Cs1 Ge1 S5 Ta1 [#2], at a pressure of 2 GPa / DFT (PBEsol) (remark: doubtful) / electron effective mass m*: 0.31 mₑ
L12 Ni3Ge [Pm-3m] / DFT (r2SCAN) / cell volume per atom: 11.0 A^3/atom
Cd3 Se1 Te2 [#164], at the lattice parameters of Sn3SeTe2 / hybrid DFT (HSE06) / calculated electronic band gap: 0.00 eV
MoCo2Pt [P4/mmm] / r2SCAN-L (remark: doubtful) / cell volume per atom: 12.9 A^3/atom
Ag9 Cu3 Sn4 [#6] / SevenNet-0 (machine-learned potential) / polycrystalline shear modulus in the Voigt-Reuss-Hill approximation: 11.53 GPa / Hill-averaged Young's modulus: 33.02 GPa / Poisson's ratio from the Hill-averaged bulk and shear moduli: 0.432 / polycrystalline longitudinal elastic wave velocity vl: 3.207 km s⁻¹ / vt (polycrystal): 1.113 km s⁻¹ / Debye temperature (elastic): 143.1 K
Se1 Te1 Zr1 [#24] / vdW-DF3-opt1 (remark: doubtful: it relaxed to a cell whose proportions differ from the given one's by over 8%) / calculated Eg^dir: 1.291 eV
Fe1 O6 Ti2 Zn1 [#146] / DFT (r2SCAN) / magnetic moment per atom: 0.40 μB per atom
Al1 Mn1 Pd2 [#139] / DFT (PBEsol) / magnetic moment per atom: 1.01 μB per atom
As4 Ga3 In5 Sb4 [#160] / DFT (r2SCAN) / ΔEf: -0.26 eV per atom
Nb1 O8 Ti2 Zr1 [#89] / DFT (r2SCAN) / ΔEf: -3.28 eV per atom
Se3 Te1 Ti1 Zr1 [#8], under biaxial strain of -3% in the (100) plane / r2SCAN+rVV10 / distance from Se to its farthest first-shell neighbor: 2.659 angstrom / strain perpendicular to the (100) plane: 1.856 %
Cl2 H1 Na1 [#58], +4.5% uniaxial strain parallel to [010] / evGW0@r2SCAN / calculated electronic band gap: 8.87 eV
Bi2 O8 Sr3 [#166] / PBE0 / calculated electronic band gap: 3.60 eV
Se4 Ti3 [#12] / r2SCAN-L / density of states N(E) averaged over approximately EF ± 0.2 eV: 0.711 states/eV per atom / degree of spin polarisation around EF: 23.79 %
Ag4 Ni1 Pt5 [#123] / DFT (PBEsol) / density of states N(E) averaged over approximately EF ± 0.2 eV: 0.804 states/eV per atom / degree of spin polarisation around EF: -20.68 % / largest on-site spin moment: 0.780 μ_B / E_MAE (easy axis > 0): -0.088 meV/atom / MAE density (easy axis if positive): -0.928 MJ/m³ / mL (most magnetic element): 0.018 μ_B
C10H8Cl2CuI2N2 [P-1] / r2SCAN+D3(BJ) / unit-cell edge length a: 4.037 angstrom / cell parameter along the b axis: 8.369 angstrom / cell length c: 10.06 angstrom / ρ: 2.701 g/cc / avg. NN distance rNN: 1.341 angstrom / shortest bond length from C to its first coordination sphere: 1.080 angstrom; vs experiment: a = 4.01, b = 8.489, c = 10.14 Å (single crystal, 120 K, single-crystal X-ray diffraction, on the paper's own axes)
O5 Se1 Ti1 [#15] / DFT (PBEsol) / cell volume per atom: 13.5 A^3/atom
Y4CuAuZn2 [Pmm2] / hybrid DFT (HSE06) / calculated electronic band gap: 0.00 eV
wurtsalt ZnZrN2 [P3m1] / DFT (r2SCAN) / cell volume per atom: 12.3 A^3/atom
Ga1 Mn1 Ni2 [#139], at a pressure of 15 GPa / DFT (LDA) / magnetic moment per atom: 0.90 μB per atom; vs experiment: Ga1 Mn1 Ni2 (Fm-3m) at ambient pressure: saturation moment per atom 1.05 μB
Al1 O8 Ta2 Y1 [#3] / MACE-MPA-0 (machine-learned potential) / cell volume per atom: 11.9 A^3/atom
Ba2 In1 Li6 [#164] / DFT (PBEsol) / cell volume per atom: 27.8 A^3/atom
Cl6 In2 K1 Y1 [#146], shear strain of +1.5% between the [1-100] and [0001] directions / DFT (PBEsol) (remark: doubtful) / electron effective mass m*: 1.67 mₑ
As2 Au2 Na1 Rb3 [#6] / DFT (PBEsol) / electron effective mass m*: 0.31 mₑ